Computed values

rev-vdW-DF2 gives the reaction H2O* + F* → HF* + OH* on the Ir(111) surface (remark: this method missed its lab check; the saddle is only one stage's, and another may be higher; DFT didn't follow the whole path; the top lies below the separated reactants or products) a barrier height from the separately adsorbed reactants of 0.30 eV.
r²SCAN predicts that CuAl2-type dimolybdenum boride (remark: the lattice has imaginary phonons at 295 K in one or more functionals) has a unit-cell parameter a of 5.538 angstrom and a unit-cell parameter c of 4.750 angstrom. Measurements on it find a = 5.543, c = 4.735 Å (experimental value quoted from Kiessling).
r²SCAN+rVV10//rev-vdW-DF2 gives SiFN(CH3)2(ads) → N(CH3)2(ads) + SiF(ads) on IrSi(011) with Si termination, axes b < a < c (remark: the same calculation in rev-vdW-DF2 missed its lab check) an activation energy from the adsorbed reactant of 0.88 eV.
HSE06 gives an Ir_{Al} center in α-alumina (R-3c, no. 167) (global-minimum configuration found for each charge state) (remark: the supercell may bias an open shell's anisotropy; not checked against measurements) a shift of the defect formation energy on -1.5% hydrostatic volume change, q = +2, Fermi level pinned at the valence band maximum of 197 meV, a shift of the defect formation energy on +1.5% hydrostatic volume change, q = +2, Fermi level pinned at the valence band maximum of -189 meV, a change in defect formation energy at -2% biaxial strain in the (001) plane for charge state +2, with the Fermi level at the VBM of 507 meV, a change in defect formation energy at +2% biaxial strain in the (001) plane for charge state +2, with the Fermi level at the VBM of -77 meV, a formation energy at -1% strain under [100] uniaxial stress relative to the unstrained crystal, charge state +2, energetically most favourable orientation, Fermi level at the valence band maximum of 66 meV and a formation energy at +1% strain under [100] uniaxial stress relative to the unstrained crystal, charge state +2, energetically most favourable orientation, Fermi level at the valence band maximum of -27 meV.
PBE0-D3(BJ) predicts that the gas-phase reaction HfHCl3 → HfHCl2 + Cl (remark: not checked against measurements) has an enthalpy of bond dissociation at 298 K of 518.4 kJ/mol and a ΔS_rxn at 298 K and 1 bar of 144 J/(mol K).
PBEsol + Boltzmann transport with a constant mean free path gives CrB-type HfAl (Cmcm, no. 63) (r2SCAN-optimized geometry with lattice parameters a < c < b) (remark: the same calculation in r2SCAN missed its lab check; so anisotropic that a polycrystal's value can lie far from the mean) an ordinary RH at 295 K (H ∥ a, low-field limit, negative if electron-like) of 11.8 ×10⁻¹⁰ m³/C, a weak-field ordinary Hall coefficient at 295 K with the magnetic field along the b axis of 1.18 ×10⁻¹⁰ m³/C, a weak-field ordinary Hall constant at 295 K for a c-axis field (positive if hole-like) of 2.06 ×10⁻¹⁰ m³/C and a direction-averaged initial slope dρ_H/dB of the ordinary Hall resistivity at 295 K (negative if electron-like) of 5.01 ×10⁻¹⁰ m³/C.
PBE0-D3(BJ) gives gaseous ZnMe2(SMe2) a central-atom-to-ligand Zn-C distance of 1.944 angstrom, a central-atom-to-ligand Zn-S distance of 2.801 angstrom, an IAO charge on the central Zn of 1.20 e and a Q_Bader of the central Zn of 0.83 e.
PBE0-D3(BJ)/SMD//B3LYP-D4 predicts that the aqueous cleavage of the Ge-Si bond of GeH2(SiH3)-SiH3 (a cluster model of SiGe) by water (helped by F⁻) (3 further explicit waters, etchant at 1 mol/L, direct path with no adduct) (remark: this method missed its lab check; in ωB97M-V/SMD it lies below a neighboring minimum, so is no barrier from that side) has a Gibbs free energy of TS2 (2 H transfers) relative to the separated reactants at 25 °C of 157.7 kJ/mol.
HSE06 ΔSCF gives a Hf atom (bonded to 6 O at 2.04 to 2.33 Å; 1.9 Å from the defect's centre; 0.4 Å into the amorphous HfO2 from the interface) at an O vacancy with added 2 H (charge +4; 0.3 Å into the amorphous In2O3 from the interface) in a stack of amorphous HfO2 on an amorphous In2O3 substrate (remark: atoms' shifts narrowly missed their lab check; one small model of the interface; includes a wider rearrangement of the stack; atoms move off their sites; the passivant doesn't stay bonded at the defect; the frozen core made Hf's shifts 21% too large in test molecules) a ΔEB(Hf 4f) relative to the same atom in the defect-free system of 0.53 eV.
r²SCAN gives the fcc Ir(111) / Ti-terminated C49 TiSi2(010) junction (written bottom/top, 12:6 surface unit cells matched, mismatch strain up to 2.1%, each crystal twisted by 14° from the previous one (close-packed rows)) (remark: this method missed its lab check; an idealized interface) an adhesion work of TiSi2 atop Ir of 4.24 J m-2.
RPBE//rev-vdW-DF2 predicts that the reaction SiH2Br* → SiH2* + Br* on Si-terminated TiSi(210) (axes b < c < a) (remark: not checked against measurements) has a reaction energy with each species adsorbed separately of -0.16 eV.
PBEsol on HSE06 geometries predicts that a Ga_{Ti} center in rutile (titanium dioxide) (charge 0, spin 1/2, about C1 symmetry, nucleus: Ga with 6 O at 1.93 to 2.04 Å, part of the defect, 2.04 Å from the atom with the most spin) (remark: the isotropic part lacks core polarization) has a ⁶⁹Ga isotropic hyperfine coupling of -55.3 MHz and an axial hyperfine coupling constant b of ⁶⁹Ga (with A∥ = a + 2b) of -0.49 MHz.
rev-vdW-DF2 gives the band of the symmetric Si-Cl stretch of Cl bonded to Si (mixed with the motion of the slab's own bonds; Si-Si stretch of Si bonded to three Cl and Si; one mode per cell) at the reacting site after the step SiCl2(g) + Cl* → SiCl3* (at a surface Si atom) on Cl-passivated Si(001)-2×1 (cell area 2.4 nm²) (remark: the product may have lower forms) a mean bond distance of the stretching bonds of 2.051 angstrom.
HSE06 on r²SCAN+rVV10 geometries predicts that t-ZrO2:Ba (P42/nmc) with 3.12% Ba on the cation sublattice and 1.56% charge-compensating V_O on the O sublattice (epitaxially strained to the (111) plane of the polar phase at -2% biaxial strain, in its own lowest-energy orientation, single Zr31BaO63 SQS) (remark: not checked against measurements; the tetragonal cell is distorted, and is tetragonal only on average) has a computed band gap (counting any defect levels) of 5.58 eV.
r²SCAN on r²SCAN+rVV10 geometries predicts that the adsorbed product of the step O-H* + AlMe3 → O-AlMe2* + CH4 on amorphous InGaZnO4 with 6.9 OH per nm² (coverage 0.86 per nm²) (remark: one small patch, and a learned potential made the glass; the surface is metastable, as it has a lower form; the product may have lower forms) has a vacuum-level shift upon adsorption (vs. the adsorbate-free surface) of 0.39 eV.
scalar-relativistic MP2 predicts that an isolated pair of neutral Li and Cs atoms (lowest electronic state found, relative to the separate atoms) (remark: not checked against measurements) has an E_int at R = 0.8 Å of 100.9 eV, an E_int at R = 0.9 Å of 68.95 eV, an E_int at R = 1 Å of 48.74 eV, an E_int at R = 1.1 Å of 35.10 eV, an E_int at R = 1.2 Å of 25.43 eV and an E_int at R = 1.3 Å of 18.44 eV.
r²SCAN+rVV10//rev-vdW-DF2 predicts that MoO2Br2* + SiH3* → MoO2Br* + SiH3Br* on Mo(111) (remark: this method puts whole depositions too far uphill) has a reaction energy with each species adsorbed separately of 1.82 eV.
rev-vdW-DF2 gives 4-layer WS2 with AbA BcB AbA BcB stacking (stacking listed bottom to top, anions in uppercase) (remark: not checked against measurements) an interlayer distance between the facing atomic planes of layers 1 and 2 from the bottom of 3.051 angstrom, an interlayer distance between the facing atomic planes of layers 2 and 3 from the bottom of 3.050 angstrom and an interlayer distance between the facing atomic planes of layers 3 and 4 from the bottom of 3.052 angstrom.
DLPNO-CCSD(T)/CBS//B3LYP-D4 plus ωB97M-V/SMD solvation with no outer waters gives the binding of F⁻ to [BF3(H2O)] in water to give [BF4]⁻ and H2O (remark: the same calculation in ωB97M-V/SMD missed its lab check; the method's mean absolute error on like measurements is 9.5 log units) a log stability constant (log₁₀ K) at 25 °C of 26.0.
r²SCAN with HSE06 band edges gives P on Pb's site in tetragonal PbTiO3 (P4mm) (remark: this method missed its lab check on levels) a zero-phonon line energy E_ZPL for capture of a hole by the defect with charge +2 of 1.56 eV and a relaxation energy E_rel (hole capture, initial charge +2) of 2.20 eV.
r²SCAN+rVV10//rev-vdW-DF2 predicts that the reaction Al(CH3CH(CH2)CH3)3* → Al(CH3CH(CH2)CH3)2* + CH3CH(CH2)CH3* on Al-terminated γ-TiAl(110) (remark: this method puts whole depositions too far uphill; the slab's lower magnetic state isn't used) has a reaction energy with each species adsorbed separately of -0.27 eV.
r²SCAN predicts that one impact of a neutral 25 eV Cl atom on monoclinic-phase HfO2(-111) without adsorbates (incident along the normal, aimed at a point 0.1 Å from the highest Hf atom, on a line that passes 1.69 Å from O at the top and 0.10 Å from Hf 0.9 Å below the top, slab at 0 K) (remark: not checked against measurements; one trajectory, not a mean; too near zero to tell its sign) has a permanent energy change of the relaxed substrate and any sputtered or scattered species at rest, referenced to the unbombarded substrate and free projectile of 0.11 eV.
ωB97M-V//ωB97X-D3(BJ) gives the gas-phase dissociation Ru(allyl)(CO)2⁺ → Ru(CO)2 + allyl⁺ (remark: not checked against measurements) a reaction energy for dissociation at 0 K of 4.01 eV.
transition-state theory on optB88-vdW//r²SCAN+rVV10 predicts that methoxo(methyl)bis(methylcyclopentadienyl)hafnium adsorbed on a full inhibitor layer of butanethiol (bound by BuSH → C4H9S* + ½ H2; 5.7 per nm²), less one molecule per cell, on bare Ru(0001) surface (surface cell area 1.57 nm², p = 10 Pa) (remark: not checked against measurements; with estimated vibrations) has a lg θeq for molecular adsorption at 250 °C, with no reactions considered of -6.1.